According to r²SCAN with spin–orbit coupling, SrGa₂(P₂O₇)₂ (P-1) has a valence spin splitting of 0.00 meV, a valence spin splitting coefficient α of 0.00 eV Å, a conduction spin splitting of 0.00 meV and a conduction spin splitting coefficient α of 0.00 eV Å.

At the r²SCAN+rVV10 shifted to the HSE06 gap level, BaCdAsI (R-3m) shows a refractive index at long wavelengths of 2.66, an electronic permittivity of 7.08, a refractive index at 589 nm of 2.98, a birefringence at long wavelengths of 0.175, a birefringence at 589 nm of 0.169 and an onset of direct absorption at 1 per μm of 1.75 eV.

According to r²SCAN, high-temperature clinoenstatite (MgSiO3) (C2/c) has a bulk over shear modulus of 1.76, a longitudinal sound speed of 8.24 km/s, a transverse sound speed of 4.69 km/s, a mean sound speed of 5.21 km/s, a Debye temperature of 703 K and a minimum lattice thermal conductivity of 2.0 W/(m K). When MgSiO3 (Pbca) is measured, the mean speed of sound is 5.376 km/s (measured elastic constants). When MgSiO3 (bridgmanite, Pnma) is measured, the transverse speed of sound is 6.69 km/s. When MgSiO3 (orthorhombic) is measured, the longitudinal speed of sound is 8.078 km/s (single crystal, 298 K, Hill average from single-crystal elastic constants, Brillouin scattering). When MgSiO3 (phase not stated) is measured, the Debye temperature is 710 K.

According to r²SCAN+rVV10, Ag₂NpI₈ (C2/m) has a band centre from the valence band top (filled shells, I 5p) of -1.78 eV.

At the HSE06 level, RaAuO₂ (C2/m) shows a calculated least direct gap of 2.82 eV, a calculated band gap with spin-orbit coupling of 2.44 eV and a calculated least direct gap with spin-orbit coupling of 2.80 eV.

At the r²SCAN level, Y₄Pt₃Au (Pmm2) shows a states at the Fermi level per eV per atom of its element (Y 4d) of 0.82, a states at the Fermi level per eV per atom of its element (Pt 5d) of 0.12 and a states at the Fermi level per eV per atom of its element (Au 5d) of 0.049.

At the r²SCAN level, BaSn₅ (Immm) shows a shear modulus of 22.2 GPa, a Young's modulus of 56.6 GPa, a Poisson ratio of 0.27, a density of 6.53 g/cm³, a hydrostatic bulk modulus of 41.0 GPa and a universal anisotropy index of 0.46.

According to r²SCAN+U shifted to the HSE06 gap, denningite-type CuMnTe₄O₁₀ has a refractive index at long wavelengths of 1.96, an electronic permittivity of 3.84, a refractive index at 589 nm of 2.00, a birefringence at long wavelengths of 0.152, a birefringence at 589 nm of 0.165 and a Abbe number of 29.

At the HSE06 level, Cs₂TlSn₂Br₇ (I4/mmm) shows a calculated band gap of 1.44 eV.

According to r²SCAN, Y₃Fe₂Si₃ (Cmcm) has a resistivity times mean free path along worst axis of 164 ×10⁻¹⁶ Ω m².

According to r²SCAN, ScHf2Pt2 (P4/mbm) has a mean Bader basin volume (Sc) of 13.6 Å³, a mean Bader basin volume (Hf) of 14.9 Å³ and a mean Bader basin volume (Pt) of 27.0 Å³.

At the r²SCAN+rVV10 level, Hg₂IrF₆ (P4₂/mnm) shows a magnetic moment of 0.11 μB/atom.

At the HSE06 level, Li₂AgScI₆ (R3) shows a calculated least direct gap of 3.11 eV, a calculated band gap with spin-orbit coupling of 2.94 eV and a calculated least direct gap with spin-orbit coupling of 3.03 eV.

At the r²SCAN level, YMn₉Si₂ (I4₁/amd) shows a states at the Fermi level of 0.65 per eV per atom.

According to r²SCAN+rVV10, Fr₂PoS₂ (Cmc2₁) has a volume of 36.9 Å³/atom.

At the r²SCAN level, CaMg₄Ga₂ (Cmmm) shows a colour CIELAB (L*) of 85, a colour CIELAB (a*) of 1, a colour CIELAB (b*) of -2 and a colour CIELAB (C*) of 2.

According to r²SCAN, La₂MgPt₄Si₃ (P-4m2) has a reflectance (450 nm) of 43 %, a reflectance (550 nm) of 43 %, a reflectance (633 nm) of 48 % and a reflectance (650 nm) of 48 %.

At the r²SCAN level, Fe4RuIr3 (I4/mmm) shows a formation energy of -0.16 eV/atom.

At the r²SCAN+rVV10 level, Ag(NO3)2 (P21/c) shows a mean Bader basin volume (Ag) of 16.4 Å³, a mean Bader basin volume (N) of 5.6 Å³ and a mean Bader basin volume (O) of 13.3 Å³.

According to r²SCAN, Sr2Zn4AlSn3 (P-4m2) has an interband ε2 (0.5 eV) of 33, an interband ε2 (0.75 eV) of 19, an interband ε2 (1 eV) of 13, an interband ε2 (1.25 eV) of 10, an interband ε2 (1.5 eV) of 14 and an interband ε2 (2 eV) of 25.

According to r²SCAN, FeCuSn₄ (I4/mcm) has a shear modulus of 28.2 GPa, a Young's modulus of 74.8 GPa, a Poisson ratio of 0.33, a density of 8.16 g/cm³, a hydrostatic bulk modulus of 71.3 GPa and a universal anisotropy index of 2.0.

According to r²SCAN+rVV10, Nb₃SBr₆Cl (P3m1) has an energy above hull of 7 meV/atom, a cohesive energy of 4.31 eV/atom and a density of 5.02 g/cm³.

According to r²SCAN+rVV10, C6H8O4Zn (P2/c) has a formation energy of -0.62 eV/atom.

At the r²SCAN level, Sr₆AgIn₅ (Cmmm) shows an absorption of a small sphere in water (400 to 700 nm) of 30 μm²/μm³ and an absorption of a small sphere in water (700 to 1350 nm) of 7.0 μm²/μm³.